In experiments on unstrained CuGaS2 (chalcopyrite, I-42d), the band gap is 2.5 eV.
Task: estimate the GW (G0W0@HSE06) result for chalcopyrite CuGaS2 (biaxial ε∥ = +1.5%, (001) plane).
Answer: computed band gap Eg 2.08 eV

When Cu2RbS4V (Ama2) is measured, the band gap is 1.45 eV (optical measurement).
Q: What does HISS give for Cu2RbS4V (space group Ama2)?
A: The computed band gap Eg is 2.58 eV.

Q: What does r2SCAN+rVV10 give for Cd2ClI5Mn (space group Cm)?
A: The computed band gap Eg is 2.16 eV.

Q: What does r2SCAN meta-GGA give for GaNi2Y2 (space group Immm) (biaxial ε∥ = +0.75%, (001) plane)?
A: The computed band gap Eg is 0.00 eV.

Task: estimate the mBEEF result for As2Ba4BrI (space group R-3m).
Answer: computed band gap Eg 1.86 eV

Task: estimate the rMS-RPBEl result for GaAl2BN4 (space group I-42m).
Answer: computed band gap Eg 3.34 eV

Task: estimate the DFT (PBEsol) result for AlAs3Ga3N (space group Pmm2) (remark: doubtful: the gap is so narrow that the bands may be crossed or inverted).
Answer: computed band gap Eg 0.05 eV

Task: estimate the HSE06 hybrid DFT result for F6RbV (space group R-3m).
Answer: computed band gap Eg 5.12 eV